DFT results

Formula, Symmetry, Case, Functional, Result, measured
kesterite-type Cu2ZnSnS4, -, geometry: r2SCAN, LC-ωPBE, calculated lowest direct bandgap 6.05 eV, -
La5Ge3, P63/mcm, -, DFT-PBE, La spin moment 0.00 Bohr magnetons, -
Ba2SmInSe5, Cmc21, -, r²SCAN+D4, average volume per atom 30 Å³ per atom, "volume 29.67 Å³/atom (153 K, diffraction)"
NbFeSb half-Heusler, -, -, BLYP, longitudinal sound velocity 5.38 km/s; shear sound velocity 2.89 km/s; Debye characteristic temperature 361 K, "Debye temperature 375 K (polycrystal, calorimetric, C/T vs T² fit below 11 K)"
Ca4PrO(BO3)3, Cm, -, revPBE+D3, a-axis length 8.151 angstrom; unit-cell parameter b 16.056 angstrom; unit-cell edge length c 3.615 angstrom; angle β between lattice vectors a and c 101.24 deg, "a = 8.135, b = 16.067, c = 3.602 Å (295 K, powder XRD, on the paper's own axes)"
rutile NiF2, P42/mnm, -, DFT-HSE06, average volume per atom 11 Å³ per atom, volume 11.12 Å³/atom (diffraction)
monoclinic CuF2, -, -, r²SCAN+D3, a-axis length 3.314 angstrom; unit-cell parameter b 4.513 angstrom; unit-cell edge length c 5.294 angstrom; angle β between lattice vectors a and c 120.73 deg, "a = 3.302, b = 4.56, c = 5.352 Å (295 K, powder X-ray diffraction, on the paper's own axes)"
Ca3Cr2Si3O12, Ia-3d, -, vdW-DF3-opt2, a-axis length 12.008 angstrom, "a = 11.999 Å (garnet, 299 K, X-ray diffraction)"
TaCl4, C2/m, -, vdW-DF3-opt2, heat of formation -1.5 eV/atom, "formation enthalpy -705 kJ/mol (monoclinic, 298 K)"
Li3NiCoMnO6, C2, -, BEEF-vdW, average volume per atom 9 Å³ per atom, -
LaIn3, Pm-3m, -, revTPSS, heat of formation -0.5 eV/atom, "formation enthalpy -49.94 kcal/mol (AuCu3 type, 298 K, DTA)"
bixbyite In2O3, Ia-3, -, DFT-PBE, heat of formation -1.6 eV/atom, "formation enthalpy -925.79 kJ/mol (cubic, 298.15 K)"
CdCl2-type NiI2, R-3m, -, DFT-PBEsol, calculated lowest direct bandgap 0.43 eV, "NiI2 (P-3m1): band gap 2.3 eV (film, 1 layer, scanning tunnelling spectroscopy)"
δ-MoN, P63mc, -, AM05, average volume per atom 10 Å³ per atom, volume 10.01 Å³/atom (diffraction)
K2Mg(CO3)2, R-3m, -, "PBE, Reuss's bound, as under hydrostatic pressure", bulk elastic modulus 41 GPa, "bulk modulus 57 GPa (single crystal, synchrotron single-crystal XRD in a diamond-anvil cell)"
LiGaSe2, Pna21, -, vdW-DF-cx, average volume per atom 23 Å³ per atom, volume 22.98 Å³/atom (diffraction)
Cu3Au-type Pd3Sn, -, -, DFT-r2SCAN, average volume per atom 16 Å³ per atom, volume 15.61 Å³/atom (diffraction)
cubic CsSnCl3, Pm-3m, -, DFT-HSE06, average volume per atom 35 Å³ per atom, volume 33.35 Å³/atom (diffraction)
Ba3Tb2P4S16, Pbcn, -, r²SCAN+rVV10, a-axis length 19.110 angstrom; unit-cell parameter b 10.255 angstrom; unit-cell edge length c 12.621 angstrom, "a = 19.113, b = 10.261, c = 12.616 Å (293 K, diffraction, on the paper's own axes)"
Ni31Si12, P321, -, BLYP, heat of formation -0.3 eV/atom, formation enthalpy -1850 kJ/mol
monoclinic GaTe, C2/m, -, r²SCAN0, calculated lowest direct bandgap 2.75 eV, band gap 1.69 eV (298 K)
Ca2Fe2O5, Pnma, -, HSE06+D3, calculated lowest direct bandgap 3.32 eV, -
half-Heusler HfPtSn, -, -, r²SCAN0, calculated lowest direct bandgap 3.38 eV, -
Zn3P2S8, P-4n2, -, HSEsol, average volume per atom 21 Å³ per atom, volume 21.31 Å³/atom (diffraction)
LiCrGe2O6, P21/c, -, LAK, Cr spin moment 2.41 Bohr magnetons, "ordered moment 2.33 μB (monoclinic pyroxene, low-temperature, powder, for Cr, neutron diffraction)"
CaB3O3(OH)5·4H2O, P21/c, -, revPBE+D3, calculated VBM–CBM gap 5.5 eV, -
Ti2Ga, P63/mmc, -, HSE06+D3, heat of formation -0.5 eV/atom, "formation enthalpy -117 kJ/mol (give or take 0.015, by high-temperature direct synthesis calorimetry)"
lawrencite (FeCl2), R-3m, on the r2SCAN+U+rVV10 structure, "r²SCAN+U+rVV10 with independent particles and HSE06's gap, at long wavelengths", refractive index (RI) 1.89; birefringence Δn 0.0847, "refractive index 1.567 (at 589 nm, 298 K)"
Co3Al2Si3O12, Ia-3d, -, DFT-PBE, polycrystalline shear modulus G 78.2 GPa; polycrystalline Young's modulus E 202 GPa; polycrystalline Poisson's ratio ν 0.289; elastic stiffness c11 267 GPa; elastic stiffness c12 105 GPa; elastic stiffness c13 105 GPa, -
Sr2(VO)3(SeO3)5, Pnma, -, DFT-HSE06, calculated lowest direct bandgap 4.07 eV, -
SrHfO3, Pnma, -, r²SCAN+rVV10, cohesive energy 7.15 eV/atom, -
CaZn2N2, P-3m1, -, revTPSS, average volume per atom 12 Å³ per atom, -